{"formula": "Fe1 Ir7", "sg": "Fm-3m", "case": "20 GPa", "xc": "r2SCAN", "remark": "not the ground state", "min. optical phonon freq. at Γ (imag. as negative) [cm^-1]": 97.54}
{"formula": "Mg6 S1 Se2 Te3", "sg": "Pm", "case": "biaxially strained by -2.4% in the (100) plane", "xc": "PBE0", "calculated minimum direct energy gap [eV]": 3.431}
{"formula": "Cd1 Li2 Se2 Si1 Te2", "sg": "C2", "xc": "SevenNet-0 (machine-learned potential)", "min. optical phonon freq. at Γ (imag. as negative) [cm^-1]": 22.81}
{"formula": "SC16 GaAs", "case": "ε_[001] = +2%, uniaxial", "xc": "r2SCAN50", "ΔE vs. the undeformed cell [meV/atom]": 4.049, "tension-positive uniaxial stress [GPa]": 3.054}
{"formula": "Ag1 Pd3", "sg": "Cmmm", "xc": "HISS", "calculated band gap [eV]": 0.00}
{"formula": "Pb5 Sn1 Te6", "sg": "C2/m", "xc": "LDA", "remark": "doubtful", "average electron effective mass [m₀]": 0.11}
{"formula": "Mn1 O3 Sr2", "sg": "Immm", "case": "ε_[010] = -0.5%, uniaxial", "xc": "LDA", "net magnetic moment μ [μB per atom]": 0.56}
{"formula": "2H-ZnS", "case": "ε_[11-20] = +2.4%, uniaxial", "xc": "M06-SX", "calculated band gap [eV]": 3.49, "experimental value": "unstrained ZnS (2H, P63mc): band gap = 3.91 eV (2 K, gap at Gamma)"}
{"formula": "Ga1 La1 Y2", "sg": "P4/mmm", "xc": "r2SCAN+D3(BJ)-ATM", "formation energy per atom [eV/atom]": -0.35}
{"formula": "B2 FeSi", "case": "biaxially strained by +3% in the (001) plane", "xc": "HSE06", "calculated band gap [eV]": 0.00, "experimental value": "unstrained FeSi (P213): band gap = 0.04 eV (approximate, correlated semiconductor, low-temperature gap)"}
{"formula": "LiLuC2O6", "sg": "R-3", "case": "+2.4% uniaxial strain along [0001]", "xc": "r2SCAN+D4", "ΔE vs. the undeformed cell [meV/atom]": 1.588, "tension-positive uniaxial stress [GPa]": 2.030}
{"formula": "K1 Te1", "sg": "Pbam", "xc": "r2SCAN", "atomic volume [A^3/atom]": 36.1, "experimental value": "K1 Te1 (P63/mmc): volume = 42.70 Å³/atom (diffraction)"}
{"formula": "Na1 Sc1 Se2", "sg": "R3m", "xc": "r2SCAN", "remark": "without LO-TO splitting", "maximum zone-center phonon frequency (no LO-TO splitting) [cm^-1]": 295}
{"formula": "Ge2 Si4 Ta2 Zr1", "sg": "C222", "xc": "r2SCAN", "atomic volume [A^3/atom]": 15.6}
{"formula": "B1 Pd2", "sg": "C2/m", "case": "in the unit cell of Ni2B", "xc": "AM05", "density of electronic states g(E) within roughly 0.2 eV on either side of the Fermi level [states/eV per atom]": 0.233}
{"formula": "C4 Nb1 Si1 V2", "sg": "P3m1", "xc": "rSCAN", "remark": "doubtful: it includes the strain energy of another functional's geometry", "formation energy per atom [eV/atom]": -0.04}
{"formula": "Al1 Ba2 Nb1 O6", "sg": "Fm-3m", "xc": "r2SCAN+rVV10", "remark": "doubtful", "average electron effective mass [m₀]": 1.05}
{"formula": "ordered Cd0.25Zn0.75Te", "sg": "P3m1", "xc": "HISS+SOC", "calculated minimum direct energy gap [eV]": 1.859}
{"formula": "As1 Ga3 N1 P1", "sg": "P3m1", "xc": "LDA", "calculated band gap [eV]": 0.00}
{"formula": "ordered Hg0.5Zn0.5Se", "sg": "Pmc21", "xc": "MACE-MPA-0 (machine-learned potential)", "remark": "without LO-TO splitting", "maximum zone-center phonon frequency (no LO-TO splitting) [cm^-1]": 196}
{"formula": "Al1 B3 P1 Sb3", "sg": "R3m", "xc": "r2SCAN+D3(BJ)-ATM", "formation energy per atom [eV/atom]": 0.31}
{"formula": "La1 Mg1 Ni2 Sb2", "sg": "P-3m1", "xc": "r2SCAN", "remark": "without LO-TO splitting", "maximum zone-center phonon frequency (no LO-TO splitting) [cm^-1]": 251}
{"formula": "Sc2AgAl", "sg": "P4/mmm", "xc": "vdW-DF2", "min. optical phonon freq. at Γ (imag. as negative) [cm^-1]": 105.8}
{"formula": "B1 N1", "sg": "F-43m", "xc": "PET-OMAD-S (machine-learned potential)", "atomic volume [A^3/atom]": 5.9, "experimental value": "volume = 5.91 Å³/atom (diffraction)"}
{"formula": "In2Ga3SbAs4", "sg": "R3m", "xc": "r2SCAN", "calculated density [g cm⁻³]": 5.434, "mean nearest-neighbour distance [Å]": 2.531, "lattice constant a [Å]": 4.193, "lattice constant c [Å]": 51.80, "avg. NN distance at the Sb site (4 neighbors) [Å]": 2.708}
{"formula": "Al1 B3 P2 Sb2", "sg": "Cmm2", "case": "12 GPa", "xc": "r2SCAN+SOC", "atomic volume [A^3/atom]": 15.5}
{"formula": "Bi1 Ga2 S8 Sb1", "sg": "Cmmm", "xc": "r2SCAN", "min. optical phonon freq. at Γ (imag. as negative) [cm^-1]": -90.92}
{"formula": "Co1 Fe2 Ir6 Zr3", "sg": "C2/m", "xc": "PBEsol", "energy of mixing ΔE_mix (reference states: ZrIr2Co and ZrIr2Fe, both in space group P4/mmm) [meV/atom]": -1.943, "isotropic Poisson ratio (VRH)": 0.283, "longitudinal acoustic velocity (polycrystalline average) [km s⁻¹]": 5.207, "transverse wave speed c_T in a polycrystalline solid [km s⁻¹]": 2.865, "Debye temperature derived from elastic moduli [K]": 389.3}
{"formula": "ordered Cd0.8Hg0.2Te", "sg": "Imm2", "xc": "PET-MAD-S 1.6 (machine-learned potential)", "remark": "without LO-TO splitting", "maximum zone-center phonon frequency (no LO-TO splitting) [cm^-1]": 148}
{"formula": "Ba1 La3 Pd1", "sg": "Pm-3m", "xc": "PBEsol", "isotropic Poisson ratio (VRH)": 0.411, "longitudinal acoustic velocity (polycrystalline average) [km s⁻¹]": 2.780, "transverse wave speed c_T in a polycrystalline solid [km s⁻¹]": 1.081, "Debye temperature derived from elastic moduli [K]": 107.6}
{"formula": "Bi3SbSeTe5", "sg": "Cm", "xc": "r2SCAN+D4", "atomic volume [A^3/atom]": 33.9}
{"formula": "O1 Zn1", "sg": "P63mc", "case": "biaxially strained by -0.5% in the (11-20) plane", "xc": "r2SCAN0", "calculated minimum direct energy gap [eV]": 3.477, "ΔE vs. the undeformed cell [meV/atom]": 0.369, "⟨σ_∥⟩ (tension positive) [GPa]": -1.014, "experimental value": "unstrained O1 Zn1 (hexagonal, P63mc): band gap = 3.3 eV"}